(110) RhRuMgSi surface in F-43m, t_film = 12.6 Å by DFT-PBEsol -> electron work function 4.40 eV
(10-10) Nb5Ta4 surface in P-3m1, t_film = 12.0 Å by DFT-r2SCAN -> DOS within ~0.2 eV of EF 1.264 states/eV per atom
(100) AlRh5 surface in Cmmm, t_film = 11.3 Å by DFT (LDA) -> calculated band gap Eg 0.00 eV
Al2GaP2Sb in I-4m2, In incorporated on the Ga sublattice, site fraction 1/5 by DSH+SOC -> calculated largest Eg near the Fermi energy 1.542 eV, calculated HOMO-LUMO gap 1.542 eV
(11-20) VMnKF6 surface in P312, t_film = 8.2 Å by DFT-PBEsol -> E_surf 0.49 J/m²
Al3PAs2 in I-4m2, neutral P interstitial, 30-atom cell by DFT-r2SCAN -> largest displacement of a host atom 1.226 Å
LiCrSe2 in R-3m by DFT-r2SCAN -> unit-cell edge length a 3.698 Å, cell parameter along the c axis 18.81 Å, theoretical density 4.850 g/cm3, mean nearest-neighbour distance 2.604 Å, closest atom–atom distance 2.555 Å
(11-20) NiPdIr2 surface in R-3m, t_film = 8.1 Å by DFT-r2SCAN -> DOS within ~0.2 eV of EF 1.386 states/eV per atom
In3TeSeS2 in P-1 by DFT-r2SCAN -> ΔEf -0.59 eV atom⁻¹
(101) Bi2CoTi4 surface in I4/mcm, t_film = 4.4 Å by DFT-HSE06 (remark: doubtful: it includes the strain energy of another functional's geometry) -> E_surf 1.41 J/m²
WNb2TaS8 in P-6m2, neutral missing Ta atom, 48-atom supercell, elemental reference states by HSE06+D3(BJ) (remark: doubtful: it includes the strain energy of another functional's geometry) -> formation energy E_f 6.60 eV
AlAu2Hf3 in Fd-3m by MACE-MPA-0 (machine-learned potential) -> ΔEf -0.42 eV atom⁻¹
layered perovskite RuSr2O4 in I4/mmm, Sc incorporated on the Sr sublattice, site fraction 1/10 by DFT-PBEsol -> substitution energy E_sub -0.45 eV
ordered W0.25Mo0.75S0.5Te1.5 in Pmm2, neutral S on the Te site (site 2 of 3), 24-atom supercell, elemental reference states by r²SCAN+rVV10 -> formation energy E_f -0.87 eV
HfZr3N4 in P-6m2, neutral N vacancy (next to 6 Zr), 32-atom cell by DFT-r2SCAN -> mean outward NN displacement Δr around the defect 0.039 Å, largest displacement of a host atom 0.050 Å
HfSc4Y in Amm2, Ta incorporated on the Y sublattice, site fraction 1/6 by r²SCAN+SOC (remark: doubtful: it includes the strain energy of another functional's geometry) -> substitution energy E_sub 0.61 eV
HfTi3Cr3N7 in I4mm by MGGAC (remark: not the ground state) -> DOS within ~0.4 eV of EF 0.309 states/eV per atom, degree of spin polarisation around EF -4.85 %, maximum atom-resolved spin moment 2.732 μB
CoRhIrTa in P-1 by DFT-r2SCAN -> incompressibility 299 GPa
NiRuSc2 in Fm-3m, neutral missing Ni atom, 32-site supercell by SG4 -> DOS within ~0.4 eV of EF 0.482 states/eV per atom
Au3ScO6 in P-1 by B3LYP -> calculated largest Eg near the Fermi energy 2.844 eV, calculated HOMO-LUMO gap 2.844 eV
Ta2Zn3O8 in C2/c by DFT-r2SCAN -> unit-cell edge length a 8.882 Å, unit-cell edge length b 8.432 Å, cell parameter along the c axis 9.523 Å, angle β between the conventional lattice vectors a and c 116.2 degrees [measured: a = 9.499, b = 8.411, c = 8.881 Å (single crystal, single-crystal X-ray diffraction, on the paper's own axes)]
(10-10) NiCoGe surface in P-62m, t_film = 11.4 Å by DFT-r2SCAN -> mean nearest-neighbour distance 2.376 Å, z_max − z_min of the slab's atomic positions 9.791 Å, closest atom–atom distance 2.328 Å
Al5InAs6 in C2, neutral missing As atom (next to 4 Al), 48-site supercell by DFT (LDA) -> calculated largest Eg near the Fermi energy 0.793 eV, calculated HOMO-LUMO gap 0.018 eV
SbAsS3 in Pnma, Se incorporated on the S sublattice (2-fold site), site fraction 1/24 by rVV10 -> substitution energy E_sub 0.27 eV
baddeleyite-type TaNO, Au incorporated on the Ta sublattice, site fraction 1/8 by DFT-HSE06 -> calculated largest Eg near the Fermi energy 1.781 eV, calculated HOMO-LUMO gap 1.781 eV [measured: undoped TaNO (P21/c): band gap 2.5 eV (approximate value)]
(001) CdSe surface in P42/mnm, t_film = 8.6 Å by HISS (remark: doubtful: it includes the strain energy of another functional's geometry) -> E_surf 0.37 J/m²
In2Ga2S3Se3 in C2, neutral In-on-Ga antisite, 30-atom cell by HISS -> calculated largest Eg near the Fermi energy 1.016 eV, calculated HOMO-LUMO gap 1.016 eV
Cd4Mg2SeTe5 in Pmm2, neutral missing Cd atom (site 3 of 4), 24-atom supercell, elemental reference states by DFT (LDA) (remark: doubtful: it includes the strain energy of another functional's geometry) -> formation energy E_f 3.09 eV
(100) In5Hf2 surface in P4/mbm, t_film = 10.2 Å by DFT-r2SCAN -> DOS within ~0.2 eV of EF 0.649 states/eV per atom
Be3CdTe4 in I-42m by PET-MAD-S 1.6 (machine-learned potential) -> arithmetic mean of the Voigt and Reuss shear moduli 29.20 GPa, modulus of elasticity (Hill average) 73.52 GPa, C11 78.75 GPa, C12 37.69 GPa, C13 37.60 GPa, C33 74.63 GPa
MoRuCoAl9 in R3, Fe substituting for Co, 1 in 4 by r²SCAN+rVV10 (remark: doubtful: it includes the strain energy of another functional's geometry) -> substitution energy E_sub 0.09 eV
PdIrHf4 in P4/mcc, Ni incorporated on the Pd sublattice, site fraction 1/4 by DFT-PBEsol -> DOS within ~0.4 eV of EF 1.111 states/eV per atom